Computed values

Crystal	Space group	Case	observed	Theory	Remark	Result
CdSeTeZn	P3m1	-1.5% strain applied along the [11̄00] axis	-	DFT-PBE	-	atomic volume 29.3 A^3/atom
CCrTaW	P6̄m2	-	-	DFT (LDA)	-	atomic volume 12.6 A^3/atom
HfN₃NbTa	Imm2	4 GPa	-	DFT-PBEsol	-	theoretical band gap E_g 0.00 eV
Ge5SiN8	I-4	-	-	HSE06@PBE	-	theoretical band gap E_g 3.77 eV
GeSiTi	C2/c	+1% strain applied along the [100] axis	-	DFT (r2SCAN)	-	DOS near E_F (about ±0.2 eV) 0.337 states/eV per atom
HfNi₂O₆Ti	R3	under biaxial strain of -0.8% in the (0001) plane	-	DFT (r2SCAN)	-	atomic volume 10.5 A^3/atom
marcasite-type osmium diantimonide	-	-	volume 20.95 Å³/atom (diffraction)	PET-OMat-S (machine-learned potential)	-	atomic volume 22.1 A^3/atom
2H-carborundum	P6₃mc	+1.5% biaxial strain parallel to (0001), zero out-of-plane strain	-	rSCAN	-	E_strained − E_unstrained 8.947 meV/atom; average in-plane stress (σ_xx + σ_yy)/2 (tensile > 0) 9.012 GPa
Be₃F₉MnRb	P6̄c2	-	-	DFT (r2SCAN)	-	maximum site-projected spin moment 4.650 Bohr magnetons
O₄TiW	Pmmm	+3% biaxial strain parallel to (100), zero out-of-plane strain	-	SCAN	-	DOS near E_F (about ±0.4 eV) 0.443 states/eV per atom
Bi₂GeTe₄	R3m	-	Bi2GeTe4 (R-3m): volume 29.61 Å³/atom (diffraction)	rVV10	-	atomic volume 34.1 A^3/atom
SiGe	P-3m1	+4.5% biaxial strain in the (0001) plane, other dimensions held	Si0.5Ge0.5 (diamond-type random alloy, Fd-3m): highest zone-centre phonon 490 cm⁻¹ (film, 300 K, Raman scattering)	DFT-PBE	without LO-TO splitting	highest phonon wavenumber at q = 0 (without LO–TO splitting) 408 1/cm
palladium monoselenide	P4₂/m	-	-	DFT-PBEsol	-	compression modulus 111 GPa
AsBaLi	P6̄m2	under biaxial strain of +1.2% in the (0001) plane	-	DFT-PBEsol	-	lowest Γ-point phonon frequency excluding acoustic modes (imaginary reported as negative) 74.80 1/cm
CuTa	P6̄m2	-	-	PET-OMat-S (machine-learned potential)	-	c44 55.19 GPa
GeMg₂O₆Ti	R3	under biaxial strain of +1.5% in the (0001) plane	-	rigid-ion Morse (force field)	-	atomic volume 10.5 A^3/atom